Computed values

trigonal Al2LuYO6 (P-3m1, No. 164) by LDA => electron effective mass 0.38 m_0
orthorhombic Nb2ZrHfO8 (Pmm2, No. 25), -1% biaxial strain in the (001) plane by PBEsol => strain-induced change in total energy 3.908 meV atom⁻¹, avg. in-plane stress (+ = tension) -5.681 GPa
trigonal WTiN (P31m, No. 157) by LDA => formation energy per atom -1.17 eV atom⁻¹
Sr2HfTiO6 (Amm2) by SevenNet-0 (machine-learned potential) => minimum optical phonon frequency ω_min at the Γ point (imaginary modes negative) 69.03 cm⁻¹
wurtzite indium(III) nitride (P63mc, No. 186), at 3 GPa by PET-OMat-S (machine-learned potential) => C44 53.08 GPa [measured: InN (P63mc): C44 55 GPa (film, grazing-incidence inelastic x-ray scattering)]
TaPtS4 (P2/m), at 3 GPa by LDA => average DOS within approximately ±0.2 eV of the Fermi level 0.559 states/eV per atom
trigonal GaBP2 (P3m1, No. 156), +2% uniaxial strain along [0001], other dimensions held by HSE06@PBE => theoretical band gap E_g 0.98 eV
As2Se3, sheet, +1.6% biaxial strain in its plane by HSE06@PBE => VBM depth below vacuum 5.72 eV
c-zirconium oxide by HSE06 => theoretical band gap E_g 5.07 eV [measured: band gap 5.8 eV (cubic fluorite, indirect)]
hexagonal Ta2PbBa3O9 (P63/mmc, No. 194) by PBEsol (remark: doubtful) => electron effective mass 1.22 m_0
simple cubic elemental antimony by MACE-MPA-0 (machine-learned potential) => cell volume per atom 30.0 Å^3/atom [measured: volume 31.55 Å³/atom (diffraction)]
AuIn (P3m1) by MACE-MPA-0 (machine-learned potential) => cell volume per atom 24.2 Å^3/atom
monoclinic Ta2YTiO8 (C2, No. 5) by PBEsol => minimum optical phonon frequency ω_min at the Γ point (imaginary modes negative) 111.2 cm⁻¹
hexagonal AlInAg2O4 (P-6m2, No. 187) by MACE-MPA-0+D3(BJ) (machine-learned potential) (remark: without LO-TO splitting) => highest Γ-point phonon frequency 648 cm⁻¹
trigonal ordered Si0.5Sn0.5 (P3m1, No. 156) by PBEsol => cell volume per atom 26.9 Å^3/atom
cubic ordered InAs0.75P0.25 (P-43m, No. 215), +0.8% biaxial strain in the (001) plane by PBE => ρ_calc 5.114 g cm⁻³, average nearest-neighbor distance 2.639 Å, shortest As–neighbor distance in the first coordination shell 2.677 Å, distance from arsenic to the furthest atom in its first coordination sphere 2.678 Å, lattice strain Δd/d_0 of the (001) planes -0.926 %
rhombohedral AlScBi2O6 (R3, No. 146) by PBE+U => theoretical band gap E_g 2.94 eV
monoclinic ordered Sn0.5Ge0.5Te (Pm, No. 6), +3% biaxial strain in the (001) plane by GLLB-SC => theoretical E_g^dir 0.448 eV
trigonal NiFe2 (P-3m1, No. 164), +0.75% biaxial strain in the (10-10) plane by MEAM (force field) => cell volume per atom 11.7 Å^3/atom
monoclinic Mg5PbS2Se4 (Cm, No. 8) by PBEsol => cell volume per atom 26.6 Å^3/atom
SrZrRu2Si2 (P4mm) by MACE-MPA-0 (machine-learned potential) => bulk elastic modulus 93 GPa
cubic TiZrBa2O6 (Fm-3m, No. 225), started as Fm-3m by PBEsol => cell parameter a 8.166 Å, ρ_calc 6.217 g cm⁻³, average nearest-neighbor distance 2.176 Å, smallest separation between any titanium atom and another atom 1.983 Å
orthorhombic TaOS (Pmn21, No. 31) by SCAN (remark: doubtful: it includes the strain energy of another functional's geometry) => formation energy per atom -1.75 eV atom⁻¹
orthorhombic ordered In0.75Ga0.25Se (Cmmm, No. 65) by WC (remark: doubtful: it includes the strain energy of another functional's geometry) => formation energy per atom -0.43 eV atom⁻¹
Sr2ScNbO6 (I4/m) by r2SCANh => theoretical E_g^dir 4.371 eV
orthorhombic ordered PbTe0.5S0.5 (Fmmm, No. 69), at 4 GPa by PET-OMat-S (machine-learned potential) => cell volume per atom 27.2 Å^3/atom
tetragonal ordered Al0.5In0.5 (P4/mmm, No. 123) by r2SCAN => cell volume per atom 21.2 Å^3/atom
GeSiCSn (P3m1) by LDA => cell volume per atom 16.6 Å^3/atom
trigonal sulphur (P3221, No. 154), -3% uniaxial strain along [1-100] by GW (G0W0@PBE) => theoretical band gap E_g 2.78 eV [measured: unstrained S (orthorhombic, Fddd): band gap 2.6 eV]
trigonal tantalum monocarbide (P3m1, No. 156) by r2SCAN+rVV10 (remark: doubtful: it includes the strain energy of another functional's geometry) => formation energy per atom 0.52 eV atom⁻¹ [measured: TaC (phase not stated): formation enthalpy -144.1 kJ/mol (single crystal, 298.15 K, extrapolated to x = 1 from TaC_x data, oxygen bomb calorimetry)]
SrBaTi2O6 (Amm2) by r2SCAN => formation energy per atom -3.43 eV atom⁻¹
PbF2 (Fm-3m), started as fluorite by PBEsol => formation energy per atom -2.38 eV atom⁻¹ [measured: formation enthalpy -675.99 kJ/mol (β, 298.15 K)]